First-principles data

DFT (PBEsol) run on zinc palladium boride (Zn₂Pd₆B) (space group Fm3̄m, No. 225) finished: DOS near EF (about ±0.2 eV) = 0.535 states/eV per atom, Voigt–Reuss–Hill shear modulus = 52.33 GPa, VRH Young's modulus = 143.2 GPa, C11 = 229.5 GPa, C12 = 156.9 GPa, C44 = 66.90 GPa
r2SCAN meta-GGA run on NiCo₃Ge₃Si (space group R3, No. 146) finished: DOS near EF (about ±0.2 eV) = 0.414 states/eV per atom
SOGGA run on Co-Au-Cu compound CoAu₄Cu₅ (space group P3m1, No. 156) finished: DOS near EF (about ±0.2 eV) = 0.478 states/eV per atom, spin polarization around the Fermi energy = -35.18 %, largest atomic spin magnetic moment = 1.754 μB
r2SCAN meta-GGA run on W-Ru-Pt compound W₂RuPt (space group P4/mmm, No. 123), lattice parameters set to W₂RuNi values (remark: doubtful) finished: DOS near EF (about ±0.2 eV) = 0.403 states/eV per atom
PBEsol+D3 run on gold tin antimonide (Au₂SnSb) (space group P4/mmm, No. 123), -1.6% [110] uniaxial strain finished: DOS near EF (about ±0.2 eV) = 0.442 states/eV per atom, average electron speed at the Fermi level = 11.51 10⁵ m/s
r2SCAN meta-GGA run on hafnium zirconium tantalum selenide (HfZrTaSe₆) (space group Cm, No. 8), lattice parameters set to HfZrTaS₆ values finished: DOS near EF (about ±0.2 eV) = 0.281 states/eV per atom
BEEF-vdW run on CaZn2Bi2 (space group P-3m1) finished: DOS near EF (about ±0.2 eV) = 0.087 states/eV per atom
OFR2 run on C49 zirconium disilicide finished: DOS near EF (about ±0.2 eV) = 0.244 states/eV per atom
DFT (PBEsol) run on Fe-Cu-Ni compound FeCu₄Ni₄ (space group I4/mmm, No. 139) finished: DOS near EF (about ±0.2 eV) = 0.735 states/eV per atom, spin polarization around the Fermi energy = -49.22 %, largest atomic spin magnetic moment = 2.854 μB
DFT-LDA run on epsilon-tantalum(III) nitride (space group P6̄2m, No. 189), +1% [11̄00] uniaxial strain (remark: doubtful: the average over energy may be far from the value at the Fermi level itself, and can even change the other way) finished: DOS near EF (about ±0.2 eV) = 0.105 states/eV per atom
HSE06 hybrid DFT run on Gd-Pd-In compound GdPd₂In₃ (space group P6/mmm, No. 191) finished: DOS near EF (about ±0.2 eV) = 0.359 states/eV per atom, spin polarization around the Fermi energy = -3.10 %, largest atomic spin magnetic moment = 7.177 μB
r2SCAN+SOC run on V-Cu compound V₇Cu (space group Im3̄m, No. 229) finished: DOS near EF (about ±0.2 eV) = 1.300 states/eV per atom
HSE06 hybrid DFT run on La-Y-Ni-Ga compound LaYNi₄Ga₂ (space group P6̄m2, No. 187), biaxial ε∥ = +2.4%, (0001) plane finished: DOS near EF (about ±0.2 eV) = 0.470 states/eV per atom, E_strain = 13.00 meV atom⁻¹, mean in-plane stress σ∥ (positive = tensile) = 4.848 GPa
DFT (PBEsol) run on iron germanide (Fe₃Ge) (space group Pm3̄m, No. 221), +2% [001] uniaxial strain finished: DOS near EF (about ±0.2 eV) = 0.778 states/eV per atom, average electron speed at the Fermi level = 2.363 10⁵ m/s, spin polarization around the Fermi energy = -65.52 %, largest atomic spin magnetic moment = 2.148 μB, magnetocrystalline anisotropy per atom (positive favours an easy axis over an easy plane) = 0.043 meV atom⁻¹, magnetocrystalline anisotropy energy density (positive for an easy axis) = 0.599 MJ/m³; vs expt.: unstrained Fe3Ge (Pm-3m): ordered moment = 2.2 μB (for Fe, magnetization and Mossbauer spectroscopy)
r2SCAN+SOC run on silver manganese fluoride (AgMnF₃) (space group Pm3̄m, No. 221) finished: DOS near EF (about ±0.2 eV) = 0.179 states/eV per atom, largest atomic spin magnetic moment = 4.524 μB, magnitude of the largest atomic orbital magnetic moment = 0.004 μB
PBEsol+SOC run on L10 CoPt (space group P4/mmm), -2.25% biaxial strain in the (001) plane, other dimensions held finished: DOS near EF (about ±0.2 eV) = 1.054 states/eV per atom, largest atomic spin magnetic moment = 1.702 μB, magnitude of the largest atomic orbital magnetic moment = 0.081 μB; vs expt.: CoPt (P4/mmm): ordered moment = 1.7 μB (for Co, on a powder)
DFT (PBEsol) run on Mo-Co-Ti compound MoCo₂Ti (space group I4̄m2, No. 119), pressure: 10 GPa finished: DOS near EF (about ±0.2 eV) = 1.010 states/eV per atom, average electron speed at the Fermi level = 2.624 10⁵ m/s, enthalpy relative to the I4/mmm phase = 67.41 meV atom⁻¹
r2SCAN meta-GGA run on Pt-Al compound Pt₂Al₃ (space group P3̄m1, No. 164), sheared by +0.75% between the [0001] and [11̄00] axes finished: DOS near EF (about ±0.2 eV) = 0.165 states/eV per atom, E_strain = 0.240 meV atom⁻¹, shearing stress = 0.652 GPa
r2SCAN meta-GGA run on zirconium palladium silicide (Zr₃Pd₂Si₄) (space group C2/m, No. 12) finished: DOS near EF (about ±0.2 eV) = 0.363 states/eV per atom
vdW-DF-C09 run on zinc telluride (space group P6₃/mmc, No. 194), starting from the NiAs-type structure finished: DOS near EF (about ±0.2 eV) = 0.268 states/eV per atom, average electron speed at the Fermi level = 5.492 10⁵ m/s
r2SCAN meta-GGA run on Mo-Ru-Co compound MoRuCo (space group P6₃/mmc, No. 194) (remark: doubtful: the average over energy may be far from the value at the Fermi level itself, and can even change the other way) finished: DOS near EF (about ±0.2 eV) = 0.601 states/eV per atom
DFT (PBEsol) run on gadolinium platinum silicide (GdPtSi) (space group I4₁md, No. 109) finished: DOS near EF (about ±0.2 eV) = 0.638 states/eV per atom, spin polarization around the Fermi energy = 0.94 %, largest atomic spin magnetic moment = 6.800 μB
TASK run on In₄NAs₂Sb (space group R3m, No. 160), -1% [0001] uniaxial strain finished: DOS near EF (about ±0.2 eV) = 0.097 states/eV per atom
r2SCAN meta-GGA run on BaRu3Ni2 (space group P6/mmm) finished: DOS near EF (about ±0.2 eV) = 1.499 states/eV per atom, Voigt–Reuss–Hill shear modulus = 24.87 GPa, VRH Young's modulus = 70.84 GPa, C11 = 175.3 GPa, C12 = 163.3 GPa, C13 = 122.4 GPa
r2SCAN meta-GGA run on U-Pd-Al compound UPd₅Al₂ (space group I4/mmm, No. 139), biaxial ε∥ = +2.25%, (110) plane finished: DOS near EF (about ±0.2 eV) = 0.637 states/eV per atom, spin polarization around the Fermi energy = 66.64 %, largest atomic spin magnetic moment = 2.353 μB
HSE06 hybrid DFT run on uranium chromium carbide (UCr₄C₄) (space group I4/m, No. 87) finished: DOS near EF (about ±0.2 eV) = 0.435 states/eV per atom
HSE06 hybrid DFT run on AuSi4Sb2 (space group C2/m), -1% biaxial strain in the (001) plane finished: DOS near EF (about ±0.2 eV) = 0.221 states/eV per atom, E_strain = 2.293 meV atom⁻¹, mean in-plane stress σ∥ (positive = tensile) = -1.757 GPa
r2SCAN-L run on manganese chromium phosphide (MnCrP₂) (space group P6₃/mmc, No. 194), lattice parameters set to MnWP₂ values finished: DOS near EF (about ±0.2 eV) = 0.715 states/eV per atom, spin polarization around the Fermi energy = -20.65 %, largest atomic spin magnetic moment = 2.549 μB
r2SCAN meta-GGA run on Sr-Zn-Ga-Sn compound Sr₂Zn₄Ga₃Sn (space group P4̄m2, No. 115), pressure: 4 GPa finished: DOS near EF (about ±0.2 eV) = 0.312 states/eV per atom
HSE06 hybrid DFT run on lanthanum cobalt germanide (LaCoGe₃) (space group I4mm, No. 107), biaxial ε∥ = +2%, (001) plane finished: DOS near EF (about ±0.2 eV) = 0.277 states/eV per atom
DFT (PBEsol) run on Co-Sn compound CoSn (space group Pm3̄m, No. 221), lattice parameters set to CoAl values finished: DOS near EF (about ±0.2 eV) = 0.721 states/eV per atom, average electron speed at the Fermi level = 4.061 10⁵ m/s, Voigt–Reuss–Hill shear modulus = 123.3 GPa, VRH Young's modulus = 341.3 GPa, C11 = 582.0 GPa, C12 = 445.2 GPa
r2SCAN+rVV10 run on magnesium zirconium nitride (MgZr₄N₅) (space group I4/m, No. 87) finished: DOS near EF (about ±0.2 eV) = 0.215 states/eV per atom